First-principles data

crystal  symmetry  system  lab value  functional  result
CsLiHfF6  P312  -  -  HSE06  theoretical energy band gap 9.1 eV
LiMn2Sn2S8  C2  -  -  r²SCAN  volume 21 Å³ per atom
Na2WO4  Fd-3m  compare: elements  volume = 13.59 Å³/atom (298 K, diffraction), formation enthalpy = -1543.9 kJ/mol  GGA-PBE  V_atom (PBE) 14.09 Å³ per atom; formation energy ΔEf at the Perdew–Burke–Ernzerhof level -2.171 eV atom⁻¹
LiMg3ScO5  R3m  -  -  r²SCAN  compression modulus 111 GPa
BaSnSiS4  Ama2  -  -  GGA-PBE  net magnetic moment μ 0.0 μ_B/atom
LiLuIn  P63/mmc  -  -  r²SCAN  volume 22 Å³ per atom
LuAlB2O6  C2/c  -  -  GGA-PBE  density ρ 6.11 g/cm^3; energy above the lowest-energy combination of other phases 46 meV per atom; cohesive energy of the solid 6.72 eV atom⁻¹
AgFe2OF5  Imm2  -  -  HSE06  volume 13 Å³ per atom
MnV2O6  I4122  -  -  GGA-PBE  density ρ 1.28 g/cm^3; cohesive energy of the solid 5.86 eV atom⁻¹
Zr2Fe3Co  R-3m  -  -  GGA-PBE  volume 14 Å³ per atom
CrV2AsSe2  Cmcm  -  -  r²SCAN  volume 18 Å³ per atom
CaMgSi  P4/nmm  -  CaMgSi (Pnma): band gap = 0.26 eV (photoemission)  GGA-PBE  theoretical energy band gap 0.0 eV
β-USi2  P6/mmm  -  -  r²SCAN  maximum local magnetic moment 2.08 μ_B; net magnetization 0.00 T; magnitude of the spin polarization at the Fermi level 0.0 %; min(E_non-FM) − EFM -63 meV per magnetic atom
TlAuTe3  C2/c  -  -  r²SCAN+rVV10  theoretical energy band gap 0.7 eV
LaBiIrO6  Pc  -  -  r²SCAN  E_f -1.7 eV atom⁻¹
Ruddlesden-Popper Sr2MnO4  -  -  -  r²SCAN  theoretical band gap volume deformation potential -3.02 eV; band gap pressure coefficient 21.7 meV per GPa; theoretical direct-gap volume deformation potential aV -3.02 eV; increase in the magnetic moments when the cell volume grows by 1% 0.34 %
CoGeP  F-43m  -  -  r²SCAN  E_f -0.1 eV atom⁻¹
BaSiO2Cl2  P63/mmc  -  -  r²SCAN+rVV10  theoretical minimum direct band gap 4.88 eV
FeCrO3  R3c  -  -  r²SCAN+U  E_f -2.0 eV atom⁻¹
RbBiMgPdO6  P312  -  -  r²SCAN+rVV10  density ρ 5.06 g/cm^3; energy above the lowest-energy combination of other phases -4 meV per atom; cohesive energy of the solid 4.12 eV atom⁻¹
SrSiF6  R-3m  -  -  HSE06  theoretical minimum direct band gap 9.93 eV; density ρ 4.00 g/cm^3; energy above the lowest-energy combination of other phases 9 meV per atom
MgAgPb  F-43m  -  -  r²SCAN  density ρ 7.73 g/cm^3; energy above the lowest-energy combination of other phases 74 meV per atom; cohesive energy of the solid 2.53 eV atom⁻¹; density of states at the Fermi level 0.33 per eV per atom
CdHfO3  R-3  -  -  GGA-PBE  volume 14 Å³ per atom
Na6GeAs  P-6m2  -  -  GGA-PBE  volume 27 Å³ per atom
Ti2NbAu  Ama2  -  -  r²SCAN  net magnetic moment μ 0.0 μ_B/atom
Hg4MnS5  R3m  -  -  r²SCAN+rVV10  E_f -0.4 eV atom⁻¹
CaI2  P-3m1  -  -  GGA-PBE  net magnetic moment μ 0.0 μ_B/atom
MnO(OH)  P212121  -  -  r²SCAN+U  maximum local magnetic moment 3.49 μ_B; net magnetization 1.41 T; min(E_non-FM) − EFM 26 meV per magnetic atom
LiTaN2  P-3m1  -  -  r²SCAN  density ρ 7.86 g/cm^3; energy above the lowest-energy combination of other phases 143 meV per atom; cohesive energy of the solid 5.91 eV atom⁻¹
BiNiF6  R-3  -  -  r²SCAN+U  min(E_non-FM) − EFM 25 meV per magnetic atom
Li3AlP2  Ibam  -  -  LAK  net magnetic moment μ 0.0 μ_B/atom
C8H6O4S2  P-1  gap: HSE06, wavelength: 589, thickness: 500  -  r²SCAN+D4  theoretical Kane energy parameter of the lowest vertical band-to-band transition 0.32 eV